Within HSE06, Ag3 Al1 Sr2 (Cm, No. 8) is found to have an atomic volume of 26.1 Å³ per atom. Within HSE06, Cd4 Sc1 Zr3 (I4mm, No. 107) is found to have an atomic volume of 22.2 Å³ per atom. Experiment gives unstrained MgTe (P63mc) a volume of 33.00 Å³/atom (diffraction). Within MACE-MPA-0+D3(BJ) (machine-learned potential), MgTe (magnesium telluride) (R-3m, No. 166) (-0.5% biaxial strain in the (0001) plane) is found to have an atomic volume of 31.9 Å³ per atom. Within GAM, Ag1 Pd5 S1 (P4/mmm, No. 123) is found to have an atomic volume of 16.6 Å³ per atom. As7 In8 Sb1 (P-4m2, No. 115) was studied in PBEsol, where its atomic volume equals 29.0 Å³ per atom. S2 Sn1 Zn1 (Pmc21, No. 26) was studied in r2SCAN+rVV10, where its atomic volume equals 25.4 Å³ per atom. Within SevenNet-0 (machine-learned potential), Ag1 Al1 Cu1 Ga1 O4 (I-4, No. 82) is found to have an atomic volume of 12.6 Å³ per atom. Measurements on LiCN (Pnma) find a volume of 17.69 Å³/atom (diffraction). Within PBEsol, LiCN (lithium cyanide) (Pnma, No. 62) is found to have an atomic volume of 17.6 Å³ per atom. Experiment gives unstrained Lu2Si2O7 (C2/m) a volume of 12.51 Å³/atom (293 K, diffraction). Within PBEsol+D3(BJ), Lu2Si2O7 (lutetium disilicate) (C2/m, No. 12) (+3% biaxial strain in the (100) plane) is found to have an atomic volume of 12.7 Å³ per atom. In the lab, unstrained Nb3Ge (Pm-3n) shows a volume of 17.25 Å³/atom (diffraction). A15 triniobium germanide (+1.5% uniaxial strain along [001]) was studied in r2SCAN, where its atomic volume equals 17.1 Å³ per atom. Experiment gives Au1 Sn2 (Pbca) a volume of 23.72 Å³/atom (diffraction). Au1 Sn2 (C2/c, No. 15) was studied in MACE-MPA-0 (machine-learned potential), where its atomic volume equals 24.5 Å³ per atom. Within LDA, Br1 Hg1 In1 (F-43m, No. 216) is found to have an atomic volume of 30.7 Å³ per atom. Within PBEsol, Hf1 Mg2 Y3 (P4/mmm, No. 123) is found to have an atomic volume of 26.4 Å³ per atom. Within rev-vdW-DF2, Ag1 F6 Pt1 Rb1 (P312, No. 149) is found to have an atomic volume of 19.7 Å³ per atom. Within MACE-MPA-0 (machine-learned potential), O5 Ru1 W1 (Amm2, No. 38) is found to have an atomic volume of 13.6 Å³ per atom. In experiments on CoSn2 (I4/mcm), the volume is 18.42 Å³/atom (diffraction). CoSn2 (cobalt distannide) (I4/mcm, No. 140) was studied in PBEsol, where its atomic volume equals 17.7 Å³ per atom.